Calculated properties

| crystal | space group | method | volume [Å³/atom] | observed |
|---|---|---|---|---|
| LaGeBO5 | P3_1, no. 144 | hybrid DFT (HSE06) | 12.2 | volume 12.23 Å³/atom (diffraction) |
| MgHg4Te5 | I-4m2 | r²SCAN+rVV10 | 34.5 | - |